r2SCAN gives YWPd6 [P4/mmm] a volume per atom of 16 Å^3/atom.
r2SCAN gives the (01-12) surface of BeSnO3 [R-3c] a specific surface energy of 1.5 J m-2.
r2SCAN gives ScB3C3 [P63/mcm] a volume per atom of 10 Å^3/atom.
r²SCAN+rVV10 gives CsHf6Te2Se2 [P4mm] a total magnetic moment per atom of 0.0 Bohr magnetons per atom.
r²SCAN+rVV10 gives the (0001) surface of GaSiTe [R-3m] an ionization potential (IP) of 5.3 eV.
r2SCAN gives WNi6Ge [P4/mmm] a total magnetic moment per atom of 0.0 Bohr magnetons per atom.
rev-vdW-DF2 predicts that Bi2Se3 [P-3c1] has a heat of formation of -0.4 eV per atom. Measurements on Bi2Se3 (R-3m) find a formation enthalpy of -33.45 kcal/mol (298 K, thermochemical measurement).
r²SCAN+rVV10 predicts that PbTiSnO6 [P2_1/c] has a total magnetic moment per atom of 0.0 Bohr magnetons per atom.
HSE06 predicts that Li3Cu3Zn2Al6SeS13 [P2] has a theoretical energy band gap of 3.1 eV.
r2SCAN gives Na2Pb2(SO4)3 [I2_13] (remark: with most of the surface rearranged) a degree of flatness of the equilibrium particle shape of 1, an elongation of the equilibrium crystal shape of 1 and an equilibrium crystal shape (ECS) sphericity Ψ of 0.95.
r2SCAN gives Ba2Ti3TaAs4O2 [Pmma] a max. atomic moment of 0.48 Bohr magnetons, a Js of 0.00 T, an absolute spin polarisation at the Fermi level of 0.00 % and an energy change from FM to the most stable non-FM ordering of -21 meV per magnetic atom.
r2SCAN gives GdFeO3-type NaPaO3 a self-trapping energy of the hole polaron of 0.12 eV and an ε_STH − ε_VBM of 0.95 eV.
r²SCAN+rVV10 predicts that BaLa3SbTe3 [R3m] has a heat of formation of -1.8 eV per atom.
r2SCAN predicts that the (001) surface of ScTaO4 [C2/m] (on: cation) has an adsorption energy E_ads of H2O on a surface metal or metalloid cation of -0.69 eV, an adsorption energy E_ads of NH3 on a surface metal or metalloid cation of -0.75 eV and an adsorption energy difference (H2O minus NH3) at a metal or metalloid cation site of 0.06 eV.
r2SCAN predicts that LaAgOTe [P4/nmm] has a total magnetic moment per atom of 0.0 Bohr magnetons per atom.
r2SCAN predicts that the (001) surface of BaSr3Ga2Nb2O12 [P4_2/mcm] has a specific surface energy of 1.2 J m-2.
r²SCAN+U gives LiLa2MoO6 [P21/c] a volume per atom of 13 Å^3/atom. In experiments on it, the volume is 12.54 Å³/atom (295 K, diffraction).
r2SCAN gives CuAlSi2P4 [I-4] a D_calc of 3.05 g/cc, an energy above the convex hull of competing phases of -9 meV/atom and a cohesive energy of 4.21 eV per atom.
r²SCAN+rVV10 predicts that Li2InGaSi2Te2Se6 [P1] has a D_calc of 4.47 g/cc, an energy above the convex hull of competing phases of 24 meV/atom and a cohesive energy of 3.55 eV per atom.
r²SCAN+rVV10 gives ZrCl4 [P2_12_12] a D_calc of 2.90 g/cc, an energy above the convex hull of competing phases of 16 meV/atom and a cohesive energy of 4.39 eV per atom. In the lab, ZrCl4 (P2/c) shows a cohesive energy of 4.28 eV per atom (heats of formation). In the lab, ZrCl4 (monoclinic, P2/c) shows a density of 2.803 g/cm³ (288 K).
r²SCAN+U ΔSCF, scaled to measurement gives Gd7LuSi6O24 [R3] an energy of the first 4f→5d absorption band of Ce³⁺ of 3.80 eV and a Ce³⁺ 5d–4f emission energy of 3.48 eV.
G₀W₀@r²SCAN (with r²SCAN's spin-orbit coupling added) predicts that CdGa2Al2SiSb6 [I-42d] has a theoretical lowest direct G₀W₀ quasiparticle gap including SOC of 1.04 eV and a theoretical Eg,dir − Eg (G0W0+SOC) of 0.00 eV.
r2SCAN gives the (105) surface of YHf2Ir2 [I4/mmm] a work function φ of 3.4 eV.
r²SCAN+U+rVV10 gives Ni4MnRe2As4TeO26 [P3] a volume per atom of 11 Å^3/atom.